When a 2D sheet of Bi3SbTe4Se2 is calculated with GGA-PBEsol, the formation energy is -0.20 eV per atom. We ran GGA-PBEsol on TaNb2N3 in P-6m2 and found that its density of states within about 0.2 eV of the Fermi level is 0.094 states/eV per atom. We ran GGA-PBE on the (11-20) surface of Na2TaNbO6 in R-3 (8.3 Å film) and found that its ionization energy is 6.41 eV. We ran GGA-PBE on a (10-10) film of ZnTe (about 7 Å thick, with S for the outermost Te) and found that its electron affinity is 3.98 eV. We ran RPBE on Ni3Pt2CoFe2 in #12 and found that its density of states within about 0.4 eV of the Fermi level is 0.870 states/eV per atom, its spin polarisation near the Fermi level is -57.20 % and its largest spin moment on one atom is 2.959 μB. We ran PBE+D3(BJ) on the neutral point defect S(Se) (site 1 of 2) in Nb2S3Se in #156 (36-atom simulation cell) (remark: doubtful) and found that its density of states within about 0.4 eV of the Fermi level is 0.686 states/eV per atom. When HfMoS4 in Pm is calculated with PBE+D3(BJ), the lattice constant a is 5.825 Å, the lattice constant b is 3.295 Å, the lattice constant c is 6.158 Å, the density is 5.947 g/cm³, the mean distance to the nearest neighbour is 2.442 Å and the β of the conventional cell is 108.0 °. We ran PBEsol+D3 on the (100) surface of BaSeS3 in P21/m (21.7 Å film) and found that its ionization energy is 4.79 eV. When TaMoS2Se2 in #187 is calculated with PBE+D3(BJ), the lattice constant a is 3.289 Å and the lattice constant c is 12.29 Å. We ran SevenNet-0 (machine-learned potential) on monoclinic sodium hydroxide in #11 (remark: doubtful) and found that its volume is 11.3 Å³ per atom. Experiment gives it a volume of 10.98 Å³/atom (diffraction). We ran GGA-PBEsol on BiYNa in #139 and found that its formation energy is -0.46 eV per atom. We ran LDA on the neutral point defect Vac(Zr) in SnZrS2Te2 in #156 (24-atom simulation cell) (remark: doubtful: the cell, or its vacuum, may be too small for this result) and found that its density of states within about 0.4 eV of the Fermi level is 0.390 states/eV per atom. We ran PBE+D3(BJ) on In4CdZnO8 in #216 (remark: doubtful: it includes the strain energy of another functional's geometry) and found that its formation energy is -1.49 eV per atom. When the point defect Ta(W) in ReWO6 in #127 (1 in every 4 substituted) is calculated with GGA-PBEsol, the lattice constant a is 5.341 Å, the lattice constant c is 7.607 Å, the mean distance from the doped site to its 6 nearest neighbours is 1.958 Å and the change in volume per atom is 0.594 %. When the (11-20) face of Pb2Mg in #187 (5.2 Å slab) is calculated with GGA-PBEsol, the work function is 3.78 eV. We ran GGA-PBEsol on Cs4Hg2Te3S in Pm and found that its energy of mixing from Cs2HgS2 and Cs2HgTe2 in the Pbam structure is 8.519 meV/atom. When rhombohedral Cr2Se3 in R-3 is calculated with GGA-PBE, the lattice constant a is 6.349 Å and the lattice constant c is 17.63 Å. Measurements on Cr2Se3 (R-3) find a = 6.25, c = 17.28 Å (diffraction). When the (110) face of Na2HF in #123 (7.0 Å slab) is calculated with GGA-PBEsol, the distance between the film's outermost nuclei is 4.865 Å and the shortest distance between two atoms is 2.318 Å. We ran GGA-PBE on a neutral Bi-on-Lu antisite in LuBi2O4Cl in P4/mmm (32-atom cell) and found that its mean outward shift of the defect site's first shell of neighbours is 0.108 Å and its largest shift of a host atom is 0.109 Å. When the (010) face of CaMgSi (calcium magnesium silicide) in #62 (4.4 Å slab) is calculated with GGA-PBEsol, the mean distance to the nearest neighbour is 2.712 Å, the distance between the film's outermost nuclei is 2.196 Å and the shortest distance between two atoms is 2.627 Å. We ran LDA on WMo2C3 in P-6m2 and found that its density of states within about 0.4 eV of the Fermi level is 0.205 states/eV per atom. When Rh3Ti in #221 is calculated with GGA-PBEsol, the lattice constant a is 3.799 Å, the density is 10.80 g/cm³, the mean distance to the nearest neighbour is 2.686 Å and the mean distance from Rh to its 12 nearest neighbours is 2.686 Å. Measurements on Rh3Ti (Pm-3m) find a = 3.823 Å (73 to 80 at% Rh, annealed 1500 C) and a density of 10.51 g/cm³. When a 2D sheet of SnGeSe2 in #26 (3-layer-thick film) is calculated with rev-vdW-DF2 (remark: doubtful), the ionization energy is 4.94 eV. When the (0001) surface of beta-Si3N4 in P63/m (7.3 Å film) is calculated with GGA-PBEsol, the ionization energy is 5.83 eV.